LiO (space group P-62m), at 3 GPa by GGA-PBEsol -> volume 7.8 Å³ per atom [experiment: LiO (P63/mmc) at ambient pressure: volume 8.47 Å³/atom (diffraction)]
MgCd3O4 (space group P-4m2) by DFT-LDA -> volume 14.4 Å³ per atom
HgGaBr (space group P3m1) by r²SCAN+rVV10 -> bulk modulus 20 GPa
ZrRuN (space group P4/nmm, #129) by HSE -> volume 12.6 Å³ per atom
Fe3AlNi2 (space group P3m1) by HISS -> density of states within about 0.2 eV of the Fermi level 0.308 states/eV per atom, spin polarisation near the Fermi level -19.47 %, largest spin moment on one atom 3.284 μB
SrAuCuGe2 (space group I-4m2) by HSE -> volume 20.1 Å³ per atom
Sr2Ca2Mg2AsP3 (space group Cm), +1.5% shear strain between [001] and [010] by r²SCAN -> calculated smallest direct gap 1.696 eV
Na₃LiSr₂O₄ (space group Cm, #8) by r²SCAN -> bulk modulus 66 GPa
RbNaTa₂O₆ (space group Fm-3m, #225) by MGGAC (remark: doubtful) -> hole mass (harmonic mean over directions) 1.519 m_e
Hg3S2Te (space group Imm2) by r²SCAN -> density 7.591 g/cm³, mean distance to the nearest neighbour 2.613 Å, lattice constant a 4.349 Å, lattice constant b 13.05 Å, lattice constant c 6.115 Å, mean distance from the Hg site to its 4 nearest neighbours 2.664 Å
SiTe (space group P63/mmc) by r²SCAN-L (remark: doubtful: it includes the strain energy of another functional's geometry) -> energy relative to the Cmc21 structure 405.6 meV/atom
ScInW₂N₆ (space group Pm, #6), (100) in-plane biaxial strain of -3%, no out-of-plane cell relaxation by vdW-DF3-opt2 -> energy relative to the unstrained cell 27.46 meV/atom, mean in-plane stress, positive in tension -10.31 GPa
Na2CuAsS4 (space group I-42m) by HSE -> energy of formation -0.59 eV per atom
SnGeO₄ (space group Pmmm, #47), +4.5% axial strain in the [100] direction by MACE-MPA-0 (machine-learned potential) -> energy relative to the unstrained cell 18.55 meV/atom, uniaxial stress, positive in tension 11.54 GPa
Ti₄InSiC₂ (space group P-6m2, #187) by r²SCAN -> energy of formation -0.86 eV per atom
AlIn₃N₂PAs (space group P1, #1), [001] axis strained by -3%, remaining dimensions unchanged by M08-SO -> calculated smallest direct gap 3.151 eV